Computed values

compound & space group & case & functional & remark & result & lab value \\
\hline
μ-Ta$_{7}$Fe$_{6}$ & - & spins alternating (0001) planes & GGA-PBE & - & lattice constant a 4.935 Å; lattice constant c 27.17 Å; density 13.93 g/cm³; mean distance to the nearest neighbour 2.579 Å & - \\
CoCuAl & Imma & at 12 GPa & GGA-PBE & - & density of states within about 0.2 eV of the Fermi level 0.559 states/eV per atom; spin polarisation near the Fermi level -26.45 %; largest spin moment on one atom 0.939 μB & - \\
wurtzite HgTe & P63mc & +1.5% biaxial strain in the (11-20) plane, other dimensions held & LDA & - & mean distance to the nearest neighbour 2.820 Å; shortest distance from Hg to its first shell of neighbours 2.820 Å; longest distance from Hg to its first shell of neighbours 2.832 Å & - \\
MoSSe & P6$_{3}$mc & - & optB88-vdW & - & volume 19.8 Å³/atom & - \\
Mo$_{2}$AlB$_{2}$ & Cmmm & on the lattice of Mn2AlB2 & GGA-PBE & - & density of states within about 0.2 eV of the Fermi level 0.300 states/eV per atom & - \\
Ga$_{2}$TeSe & - & two-dimensional structure & HSE06@PBE & doubtful & electron affinity 4.11 eV & - \\
RuCoNi2 & P-6m2 & - & GGA-PBEsol & - & formation energy 0.13 eV/atom & - \\
Zr$_{4}$S$_{3}$SeTe$_{4}$ & P3m1 & - & GGA-PBE & doubtful: it includes the strain energy of another functional's geometry & formation energy -1.28 eV/atom & - \\
PbSnP$_{2}$ & R3m & - & PBE+D3(BJ) & - & hole mass (harmonic mean over directions) 0.412 m_e & - \\
MgZnSi$_{2}$O$_{6}$ & Cm & +2% uniaxial strain along [010] & GGA-PBEsol & doubtful & hole mass (harmonic mean over directions) 2.323 m_e & - \\
klockmannite copper(II) selenide & - & - & revTPSS & - & volume 19.7 Å³/atom & volume 19.31 Å³/atom (diffraction) \\
Hg$_{2}$Cd$_{2}$S$_{3}$Se & P3m1 & -1.5% biaxial strain in the (11-20) plane, other dimensions held & LDA & - & energy relative to the unstrained cell 5.063 meV/atom; mean in-plane stress, positive in tension -2.184 GPa & - \\
GeZrTi$_{2}$O$_{8}$ & I-4m2 & on the lattice of HfZrTi2O8 & GGA-PBE & - & hole mass (harmonic mean over directions) 2.066 m_e & - \\
CuBiOTe & P4/nmm & -0.5% biaxial strain in the (001) plane & PET-OMat-S (machine-learned potential) & - & volume 19.9 Å³/atom & - \\
Ba4Ni2Ga2O9 & Fmmm & - & PBE+U & - & largest spin moment on one atom 1.650 μB & - \\
Hf$_{3}$ZrTa$_{2}$N$_{6}$ & C2 & -1.2% uniaxial strain along [001] & PET-OMAD-S (machine-learned potential) & - & volume 11.0 Å³/atom & - \\